Calculated properties

HfZrTiGeO8 (I-4) by DFT (PBEsol) => lattice parameter a 4.907 Å, length of lattice vector c 10.43 Å, crystal density 6.855 g/cc, average distance from each atom to its closest neighbor 1.874 Å, minimum distance from Ti to its nearest neighbors 1.857 Å, maximum first-shell bond length around titanium 1.857 Å
ordered Sn0.375Si0.625 (P3m1) by DFT (PBEsol) => ΔHf 0.2 eV per atom
BaAl2HfO6 (R32) by r2SCAN+D3(BJ)-ATM => hole effective mass (harmonic mean over directions) 1.076 m0
SnS (tin monosulfide) (Pnma), -1.5% biaxial strain in the (100) plane by DFT (PBEsol) => energy difference ΔE with respect to the unstrained lattice 3.393 meV atom⁻¹, ⟨σ∥⟩ (tension positive) -1.544 GPa
TiSnTe4 (P2/m), at 4 GPa by PBE+D3(BJ) => mean atomic volume 26 Å^3/atom
Al2ScInN4 (P2/m) by MACE-MPA-0 (machine-learned potential) => lowest ω_opt(Γ) (< 0 if imaginary) 127.8 cm^-1
Sn5GeSi4 (Imm2), -2% biaxial strain in the (001) plane by DFT-LDA => energy difference ΔE with respect to the unstrained lattice 7.514 meV atom⁻¹, ⟨σ∥⟩ (tension positive) -2.257 GPa
ordered GeS0.5Se0.5 (Pmn21), -1% biaxial strain in the (010) plane by GLLB-SC => hole effective mass (harmonic mean over directions) 0.285 m0
TiV2Si2C5 (R3m), on the lattice of TiMo2Si2C5 by vdW-DF2 => computed bandgap energy 0.0 eV
Fe3Pt2Pd3Cu4 (P2/m) by PET-OMat-S (machine-learned potential) (remark: not the ground state) => lowest ω_opt(Γ) (< 0 if imaginary) 66.48 cm^-1
Pb2FeTa6O18 (Cm) by r2SCAN meta-GGA => maximum local spin moment 3.610 μB
RuPdSn8 (I-4c2) by SevenNet-0 (machine-learned potential) => ΔHf -0.2 eV per atom
ordered Sn0.375Ge0.625 (Cm) by RPBE => average DOS within approximately ±0.2 eV of the Fermi level 0.130 states/eV per atom
BeZnSe2 (P3m1) by revPBE => mean atomic volume 21 Å^3/atom
NbTe2 (niobium ditelluride), two-dimensional structure by r2SCAN meta-GGA => work function Φ 5.2 eV
Ca2TiSiO6 (Fm-3m) by DFT (PBE) => electron band mass 0.98 m0
Ca2BiNbO6 (Amm2) by SevenNet-0+D3(BJ) (machine-learned potential) => ΔHf -2.4 eV per atom
Au9In2Sn (P-3m1) by WC => ΔHf -0.1 eV per atom
NaCuH2Se2 (C2) by r2SCAN meta-GGA (remark: doubtful: it relaxed to a cell whose proportions differ from the given one's by over 8%) => lowest ω_opt(Γ) (< 0 if imaginary) 58.42 cm^-1
SiO2 (P6422), -3.6% biaxial strain in the (11-20) plane by DFT (PBE) (remark: doubtful) => hole effective mass (harmonic mean over directions) 2.519 m0
Pb3HfTi2O9 (Cmmm) by LAK (remark: doubtful) => hole effective mass (harmonic mean over directions) 0.514 m0
LiBSe2 (P3m1) by DFT-LDA => lowest ω_opt(Γ) (< 0 if imaginary) 56.34 cm^-1
GePb2C2 (R3m) by DFT-LDA (remark: doubtful: it includes the strain energy of another functional's geometry) => ΔHf 1.1 eV per atom
InP (indium phosphide) (P-6m2) by DFT (PBE) => mean atomic volume 22 Å^3/atom [experiment: InP (F-43m): volume = 25.03 Å³/atom (diffraction)]
SiC (P-6m2), +1.2% biaxial strain in the (0001) plane by rev-vdW-DF2 => energy difference ΔE with respect to the unstrained lattice 8.246 meV atom⁻¹, ⟨σ∥⟩ (tension positive) 7.813 GPa
PbZrO2Se (P4/mmm), at 2.5 GPa by DFT (PBEsol) (remark: without LO-TO splitting) => highest optical phonon frequency at Γ 437 cm^-1
Pd5AlI2, two-dimensional structure, -1.5% uniaxial strain in its plane, at right angles to a shortest lattice vector by DFT (PBEsol) (remark: doubtful) => average DOS within approximately ±0.2 eV of the Fermi level 0.398 states/eV per atom
Ti3MoSi3Ge (Pm) by r2SCAN meta-GGA => average DOS within approximately ±0.2 eV of the Fermi level 0.576 states/eV per atom
CaPbCl4 (P4/nmm) by revTPSS => electron band mass 0.66 m0
CuGaO2 (copper gallium oxide) (P3m1), +1% biaxial strain in the (0001) plane by PBE+D3(BJ) => lattice parameter a 3.244 Å, length of lattice vector c 15.38 Å, crystal density 5.873 g/cc, average distance from each atom to its closest neighbor 1.932 Å, minimum distance from Cu to its nearest neighbors 1.875 Å, maximum first-shell bond length around copper 2.166 Å [experiment: unstrained CuGaO2 (R-3m): density = 6.034 g/cm³ (X-ray)]
In3GaNSb3 (Amm2) by r2SCAN meta-GGA => average DOS within approximately ±0.2 eV of the Fermi level 0.204 states/eV per atom
CuBiF4 (R-3m) by TPSS => electron band mass 0.89 m0